Ni12ZnB5 [Immm] by DFT (r2SCAN) => absorptive part of the interband relative permittivity at 3 eV 9.8, absorptive part of the interband relative permittivity at 5 eV 6.8
AsNbO<sub>5</sub> [#33] by DFT (r2SCAN) => O 2p electron count per atom (filled states) 4.9, oxygen 2p band centre (filled states only, valence band top at zero) -2.17 eV
ZrTi2Si [Cmcm] by DFT (r2SCAN) => total magnetic moment per atom 0.0 Bohr magnetons per atom
CaMnO<sub>3</sub> [#63] by hybrid DFT (HSE06) => theoretical E<sub>g</sub>^dir 2.79 eV; vs lab value: CaMnO3 (Pnma): optical gap 1.55 eV (at room temperature, from the onset of optical conductivity)
MoO<sub>7</sub>P<sub>2</sub> [#14] by hybrid DFT (HSE06) => maximum absolute local magnetic moment on Mo (atomic-sphere integration) 1.10 μB
Al<sub>4</sub>GaRh [#141] by DFT (r2SCAN) => Rh 4d electron count per atom (filled states) 8.6, occupied Rh 4d band centre relative to E<sub>F</sub> -3.17 eV, Ga 4s electron count per atom (filled states) 1.0, occupied Ga 4s band centre relative to E<sub>F</sub> -6.99 eV, Ga 4p electron count per atom (filled states) 2.6, occupied Ga 4p band centre relative to E<sub>F</sub> -3.51 eV
Ag<sub>3</sub>Ga<sub>2</sub>La<sub>3</sub> [#63] by DFT (r2SCAN) => absorptive part of the interband relative permittivity at 3 eV 7.1, absorptive part of the interband relative permittivity at 5 eV 7.0
PrOs4P12 [Im-3] by DFT (r2SCAN) => bulk elastic modulus 187 GPa